Computed values

When HfWCSi (R3m) (-2% biaxial strain in the (0001) plane) is calculated with PET-OMAD-S (machine-learned potential), the atomic volume is 13.7 Å^3/atom. When Cu₃Ru₃Sc₂C₂ (P4̄m2) is calculated with PET-MAD-S 1.6 (machine-learned potential), the atomic volume is 12.9 Å^3/atom. When HgCdSe₂ (R3m) is calculated with Stillinger-Weber (force field), the atomic volume is 27.9 Å^3/atom. When Ga₅Y₂N₇ (R3̄m) is calculated with PBEsol, the atomic volume is 10.8 Å^3/atom. We ran PET-OMat-S (machine-learned potential) on AgCo (P6̄m2) and found that its atomic volume is 14.5 Å^3/atom. When SiS2-type beryllium bromide (uniaxially strained by -1.5% along [001]) is calculated with PET-MAD-S 1.6+D3(BJ) (machine-learned potential), the atomic volume is 26.3 Å^3/atom. In experiments on unstrained BeBr2 (Ibam), the volume is 26.77 Å³/atom (diffraction). When Ti₃ZrO₈ (P2/m) (biaxially strained by +1.5% in the (100) plane) is calculated with PET-OMAD-S (machine-learned potential), the atomic volume is 11.0 Å^3/atom. We ran LDA on InAuO₂ (R3̄m) and found that its atomic volume is 14.3 Å^3/atom.